hcp Ru: calculated and measured properties

Thermal expansion at 300 K
- lab: 6.4 10⁻⁶/K (298 K)
- lab: 6.7 10⁻⁶/K (polycrystal, 273 to 373 K)
- calculated, PBEsol: 5.825 10⁻⁶/K
- calculated, r²SCAN: 6.036 10⁻⁶/K
- calculated, LDA: 5.533 10⁻⁶/K
- calculated, PET-OMAD-S (machine-learned potential): 5.767 10⁻⁶/K

C13
- lab: 168 GPa (hexagonal, single crystal, 298 K)
- lab: 168.2 GPa (hcp)
- calculated, LAK: 158 GPa
- calculated, PBE0: 203 GPa
- calculated, OFR2: 192 GPa
- calculated, r2SCAN+D4: 191 GPa
- calculated, PET-OMAD-S (machine-learned potential): 194.7 GPa
- calculated, PBE: 174.2 GPa
- calculated, LDA: 206 GPa
- calculated, BLYP: 155 GPa
- calculated, PBEsol: 192 GPa
- calculated, HSE06: 199 GPa
- calculated, SCAN: 200 GPa
- calculated, B3LYP: 180 GPa
- calculated, EAM (force field): 334.9 GPa
- calculated, HSE06+D3: 211 GPa

Band gap
- lab: 0 eV (a metal, no gap)
- calculated, HSE06: 0.00 eV
- calculated, r2SCAN+D3(BJ): 0.00 eV
- calculated, PBEsol: 0.00 eV
- calculated, PBE+rVV10L: 0.00 eV
- calculated, GW (G0W0 from PBEsol): 0.00 eV
- calculated, N12: 0.00 eV
- calculated, GW (G0W0 from PBE): 0.00 eV
- calculated, LDA: 0.00 eV
- calculated, LDA (VWN)+SOC: 0.00 eV
- calculated, PBE: 0.00 eV
- calculated, r²SCAN: 0.00 eV
- calculated, optB88-vdW: 0.00 eV
- calculated, r2SCAN+D3(BJ)-ATM: 0.00 eV
- calculated, LDA+SOC: 0.00 eV